First-principles data

With HSEsol+SOC, we obtain for Pb4SnSe2Te3 (space group R3m) (-4.5% biaxial strain in the (0001) plane, other dimensions held) a calculated energy band gap of 0.00 eV. Calculations on RhSnZn (space group F-43m) with HSE06 yield a heat of formation of -0.43 eV per atom. Calculations on GaPtV (space group F-43m) with HSE06 yield a calculated energy band gap of 1.16 eV. Calculations on La2Au4Zn2GaSn (space group C222) with PBEsol yield an average distance from Sn to its 4 nearest neighbors of 2.714 Å. With r2SCAN+rVV10, we obtain for NbNiSn (space group F-43m) (pressurized to 4.5 GPa) a V/N of 17.1 Å3/atom. Calculations on LuNbO4 (space group C2/m) with PET-OMAD-S+D3(BJ) (machine-learned potential) yield a V/N of 14.6 Å3/atom. Calculations on AsClS (space group P2_1/m) with r2SCAN+D3(BJ) yield an orientationally averaged effective hole mass (harmonic average) of 1.240 m0. Calculations on C3HfNbW (space group I4mm) with PBEsol yield an elastic constant C33 of 695.6 GPa, an elastic constant C44 of 166.8 GPa, a direction-averaged Drude plasma frequency of 6.454 eV, an ab-plane unscreened plasma frequency of 6.546 eV, a Drude plasma frequency for light polarized along c of 6.264 eV and a ρ0λ averaged over transport directions of 8.011 10⁻¹⁶ Ω m². With PET-OMat-S (machine-learned potential), we obtain for FeRuScZr (space group F-43m) (-2.25% (001) biaxial strain) an energy difference ΔE with respect to the unstrained lattice of 15.04 meV per atom and a mean in-plane stress σ∥ (positive = tensile) of -6.741 GPa. With HSE06, we obtain for Al4AsInN4 (space group R3m) (remark: doubtful) a near-Fermi-level density of states (DOS, window half-width ≈ 0.2 eV) of 0.053 states/eV per atom. Calculations on AgLaSb (space group P6_3/mmc) with rSCAN yield a V/N of 26.8 Å3/atom. With PBEsol, we obtain for Ba2IP (space group R3m) (remark: without LO-TO splitting) a highest optical phonon frequency at Γ of 217 1/cm. Calculations on Ag4NiPd (space group Pmmm) with HSE06 yield a V/N of 15.9 Å3/atom. With r2SCAN, we obtain for TiV4W (space group F-43m) (-2% biaxial strain in the (001) plane) a lowest optical phonon frequency at Γ (imaginary shown as negative) of 116.1 1/cm. Calculations on rocksaline MgMoN2 (pressurized to 6 GPa) with AM05 yield a V/N of 9.4 Å3/atom. Measurements on MgMoN2 (P63/mmc) at ambient pressure find a volume of 9.68 Å³/atom (298 K, diffraction). Calculations on La3N2S (space group P-3m1) with PBEsol yield a bulk resistivity at room temperature of 33.1 μΩ cm. With r2SCAN+D3(BJ), we obtain for 4H-SnS2 (space group P63mc) a calculated minimum direct band gap of 1.888 eV. When SnS2 (CdI2 type, P-3m1) is measured, the smallest direct gap is 2.88 eV (single crystal, forbidden direct transitions, optical absorption). Calculations on CaCu4Sb2 (space group R-3m) with PBEsol yield a near-Fermi-level density of states (DOS, window half-width ≈ 0.2 eV) of 0.278 states/eV per atom. Calculations on AlBaInPd (space group R3m) with HSEsol+SOC yield a calculated energy band gap of 0.00 eV. With PBEsol, we obtain for CoPdSc2 (space group P4/mmm) a near-Fermi-level density of states (DOS, window half-width ≈ 0.2 eV) of 0.559 states/eV per atom, a mean carrier speed at the Fermi energy of 5.172 10⁵ m/s, a spin polarization ratio near the Fermi energy of 6.75 % and a maximum local spin moment of 0.663 μ_B. Calculations on Be2GeP4Pb (space group I-4) with MACE-MPA-0 (machine-learned potential) yield a V/N of 19.4 Å3/atom. Calculations on CuGeZn (space group F-43m) with r2SCAN (remark: without LO-TO splitting) yield a highest optical phonon frequency at Γ of 208 1/cm. With HSE06, we obtain for In3Pd2 (space group P-3m1) a calculated energy band gap of 0.00 eV. Calculations on AsB2K6P2Sb (space group P1) with SevenNet-l3i5 (machine-learned potential) yield an incompressibility of 14 GPa.